{"compound": "Te2SeSO8", "space_group": "Cm", "system": "+3% biaxial strain in the (010) plane, other dimensions held", "method": "HLE16", "computed E_gap [eV]": 3.18}
{"compound": "Ge₃C", "space_group": "R3̄m", "system": "(0001)-plane biaxial strain: +0.8%", "method": "HSE", "computed E_gap [eV]": 0.00}
{"compound": "GeTiO₄", "space_group": "Cmmm", "method": "HSE", "computed E_gap [eV]": 2.90}
{"compound": "Li₂PtO₃", "space_group": "C2/m", "system": "under uniaxial strain of +2.25% in the [100] direction, other dimensions fixed", "method": "B3LYP", "computed E_gap [eV]": 3.97, "experiment": "unstrained Li2PtO3 (C2/m): band gap 2.3 eV (UV-visible reflectance)"}
{"compound": "K₂MgGeSe₂S₂", "space_group": "C2", "method": "HSE", "computed E_gap [eV]": 3.49}
{"compound": "ZrGe₄SiN₈", "space_group": "R3m", "method": "evGW@r²SCAN", "computed E_gap [eV]": 2.62}
{"compound": "Tl₂SCl₄IBr", "space_group": "I4mm", "system": "at the lattice parameters of Cs₂SCl₄IBr", "method": "DD-r²SCANH", "computed E_gap [eV]": 3.11}
{"compound": "CsRb₂InBr₄", "space_group": "P2/m", "method": "HSE", "computed E_gap [eV]": 4.08}
{"compound": "K₂Ba₂GaBO₆", "space_group": "Cm", "method": "LDA", "computed E_gap [eV]": 2.29}
{"compound": "macedonite (PbTiO₃)", "system": "under uniaxial strain of +1.5% in the [110] direction", "method": "r²SCAN", "computed E_gap [eV]": 2.09}
{"compound": "Zr₂N", "space_group": "I4₁/amd", "system": "(001)-plane biaxial strain: +1.5%", "method": "HSEsol", "computed E_gap [eV]": 0.00}
{"compound": "BaSrCrTaO6", "space_group": "F-43m", "system": "at 8 GPa", "method": "HSE", "remark": "not the ground state", "computed E_gap [eV]": 3.57}
{"compound": "MnO", "space_group": "Cmc2₁", "system": "(001)-plane biaxial strain: -2%", "method": "HSE", "computed E_gap [eV]": 1.95, "experiment": "unstrained MnO (Fm-3m): band gap 3.7 eV"}
{"compound": "BaSrAl₄S₄Se₄", "space_group": "C222", "system": "at 6 GPa", "method": "TASK", "computed E_gap [eV]": 4.93}
{"compound": "Sn₄SSe₂Te", "space_group": "Cmmm", "system": "at the lattice parameters of Pb₄SSe₂Te", "method": "r²SCAN+SOC", "computed E_gap [eV]": 0.00}
{"compound": "WMoNiAl", "space_group": "F4̄3m", "method": "HISS", "computed E_gap [eV]": 0.00}
{"compound": "HfZr2S2Se4", "space_group": "P3m1", "system": "at 1.5 GPa", "method": "HSE06+D3(BJ)", "computed E_gap [eV]": 0.67}
{"compound": "CaMg₆In₂", "space_group": "P4/mmm", "method": "GGA-PBEsol", "computed E_gap [eV]": 0.00}
{"compound": "Nb₄S₃Se₅", "space_group": "P3m1", "system": "under uniaxial strain of -2.4% in the [11̄00] direction", "method": "HISS", "computed E_gap [eV]": 0.00}
{"compound": "Na2PbI4", "space_group": "Cmmm", "system": "+1.2% biaxial strain in the (001) plane", "method": "DD-RSH-CAM", "computed E_gap [eV]": 4.53}
{"compound": "GeIn₂S₂Te₂", "space_group": "R3m", "system": "at the lattice parameters of SnIn₂S₂Te₂", "method": "HISS", "computed E_gap [eV]": 0.00}
{"compound": "SiGeO₄", "space_group": "Pnc2", "method": "HSE", "computed E_gap [eV]": 5.47}
{"compound": "MgCdZn₃S₅", "space_group": "R3m", "system": "under uniaxial strain of -2% in the [11̄00] direction", "method": "LDA", "computed E_gap [eV]": 1.39}
{"compound": "Zn3In2O6", "space_group": "R3m", "system": "+1.5% biaxial strain in the (0001) plane", "method": "r²SCAN0", "computed E_gap [eV]": 3.28, "experiment": "unstrained Zn3In2O6 (lamellar, wurtzite-type ZnO slabs interspersed with InO3 lamella, R-3m): band gap 2.6 eV"}
{"compound": "LiAuAs2", "space_group": "C2/m", "method": "r²SCANh", "computed E_gap [eV]": 0.72}
{"compound": "Rh₅Sb₃", "space_group": "Cmmm", "method": "GGA-PBEsol", "computed E_gap [eV]": 0.00}
{"compound": "epsilon-Bi₂O₃", "space_group": "Pccn", "system": "(100) in-plane biaxial strain of +3%, no out-of-plane cell relaxation", "method": "r²SCAN+D3(BJ)", "computed E_gap [eV]": 2.78, "experiment": "Bi2O3 (phase not stated): band gap 2.8 eV (n-type electrode)"}
{"compound": "SrPdNi", "space_group": "Imma", "method": "HSE", "computed E_gap [eV]": 0.00}
{"compound": "KInC₂O₆", "space_group": "R3̄", "method": "HSE", "computed E_gap [eV]": 5.37}
{"compound": "Fe₃CoB₂", "space_group": "Fmm2", "method": "PBEsol+DMFT", "computed E_gap [eV]": 0.00}
{"compound": "Al₂SeSCl₂", "space_group": "P1̄", "method": "HISS", "computed E_gap [eV]": 5.25}
{"compound": "Rh₂ZnIn", "space_group": "P4/mmm", "system": "(110)-plane biaxial strain: -1%", "method": "r²SCAN", "computed E_gap [eV]": 0.00}